At the DD-r2SCANH level, pyrochlore-type indium disilicate (under +3.6% shear between [001] and [110]) shows a calculated minimum vertical band gap of 5.382 eV.

At the HSE06 hybrid DFT level, InGaAl4Sb4P2 [Cm] shows a calculated minimum vertical band gap of 0.802 eV and a median of the optical transition energies of 4.476 eV.

At the optB88-vdW level, Sn4H8N2S2 [C2/c] (+2% biaxial strain in the (001) plane) shows a calculated minimum vertical band gap of 1.906 eV.

At the B3PW91 level, Cd2SnSe3S [Cm] (+3.6% uniaxial strain along [001], other dimensions held) shows a calculated minimum vertical band gap of 2.396 eV.

According to HSE06 hybrid DFT, yttrium(III) sulfide [Fddd] (ε_biax = +2% in the (001) plane) has a calculated minimum vertical band gap of 2.841 eV. Measurements on unstrained Y2S3 (monoclinic, P21/m) find a band gap of 2.58 eV.

At the HSE06 hybrid DFT level, Bi2SSe2 [C2/m] shows a calculated minimum vertical band gap of 1.133 eV.

At the HSE06 hybrid DFT level, Ca2AlBiO6 [Fm-3m] shows a calculated minimum vertical band gap of 2.445 eV.

According to HSE06 hybrid DFT, CdZn2O3 [P3m1] (+2.25% biaxial strain in the (10-10) plane, other dimensions held) has a calculated minimum vertical band gap of 1.157 eV.

According to HSE06 hybrid DFT, Zn4SnSiO8 [P3m1] has a calculated minimum vertical band gap of 3.117 eV.

At the mTASK level, cubic zinc peroxide (uniaxial [111] strain of -1.5%) shows a calculated minimum vertical band gap of 4.186 eV.

At the r2SCAN meta-GGA level, ordered CaS0.25Se0.75 [Cmmm] shows a calculated minimum vertical band gap of 2.544 eV.

According to HISS+SOC, C24H15PF6O8S8 [P-1] has a calculated minimum vertical band gap of 0.219 eV.

At the HSE06+D3(BJ) level, C12H10Cl2CdN2O4 [P-1] shows a calculated minimum vertical band gap of 3.897 eV.

According to TASK, gamma-gallium(II) selenide [R3m] (uniaxial [11-20] strain of +0.5%) has a calculated minimum vertical band gap of 2.277 eV. When unstrained GaSe (R3m) is measured, the band gap is 2.1 eV (Photoluminescence).

According to HSE06 hybrid DFT, ordered CdS0.5Se0.5 [R-3m] (under +1.5% shear between [1-100] and [11-20]) has a calculated minimum vertical band gap of 0.749 eV, a strain energy of 0.528 meV per atom and a shear stress of 0.519 GPa.

At the DFT (PBEsol) level, MgHCl [P6_3/mmc] (ε_biax = +2.25% in the (11-20) plane) shows a calculated minimum vertical band gap of 2.751 eV.